CaMgAgY (F-43m)
functional: DFT (PBEsol)
remark: without LO-TO splitting
highest Γ-point phonon frequency: 227 cm⁻¹

orthorhombic Ir-Cu-Zn compound Ir$_{2}$CuZn$_{4}$ (Cmmm)
functional: SevenNet-l3i5 (machine-learned potential)
remark: without LO-TO splitting
highest Γ-point phonon frequency: 236 cm⁻¹

tetragonal Al$_{2}$AsBi (I$\bar{4}$2d)
functional: DFT (r2SCAN)
remark: without LO-TO splitting
highest Γ-point phonon frequency: 356 cm⁻¹

tetragonal Mg$_{2}$Zr$_{2}$Au$_{2}$AgZn (P$\bar{4}$m2)
functional: DFT (PBEsol)
remark: without LO-TO splitting
highest Γ-point phonon frequency: 259 cm⁻¹

orthorhombic strontium scandium silver telluride (SrScAgTe$_{3}$) (Cmcm)
functional: DFT (r2SCAN)
remark: without LO-TO splitting
highest Γ-point phonon frequency: 211 cm⁻¹

tetragonal Co-Pt-Cu-Al compound Co$_{2}$Pt$_{2}$CuAl (P4mm)
functional: DFT (PBEsol)
remark: without LO-TO splitting
highest Γ-point phonon frequency: 325 cm⁻¹

rhombohedral scandium antimonide (Sc$_{3}$Sb$_{2}$) (R$\bar{3}$m)
functional: hybrid DFT (HSE06)
remark: without LO-TO splitting
highest Γ-point phonon frequency: 294 cm⁻¹

hcp Ni (P63/mmc), +4.5% shear strain between [1-100] and [11-20]
functional: DFT (PBEsol)
remark: without LO-TO splitting
highest Γ-point phonon frequency: 306 cm⁻¹

monoclinic barium tin lead oxide (Ba$_{2}$SnPbO$_{6}$) (C2/m), [100] axis strained uniaxially by -1%
functional: hybrid DFT (HSE06)
remark: without LO-TO splitting
highest Γ-point phonon frequency: 722 cm⁻¹

cubic Hf-Rh-Cu compound HfRh$_{2}$Cu (Fm$\bar{3}$m)
functional: hybrid DFT (HSE06)
remark: without LO-TO splitting
highest Γ-point phonon frequency: 180 cm⁻¹

spinel CdIn2O4 (Fd-3m), -2.4% biaxial strain in the (111) plane
functional: DFT (PBEsol)
remark: without LO-TO splitting
highest Γ-point phonon frequency: 605 cm⁻¹

rock-salt GaTe (Fm-3m), +2.25% biaxial strain in the (001) plane
functional: DFT (PBEsol)
remark: without LO-TO splitting
highest Γ-point phonon frequency: 123 cm⁻¹
experimental value: unstrained GaTe (C2/m): highest zone-centre phonon = 284 cm⁻¹ (Raman scattering)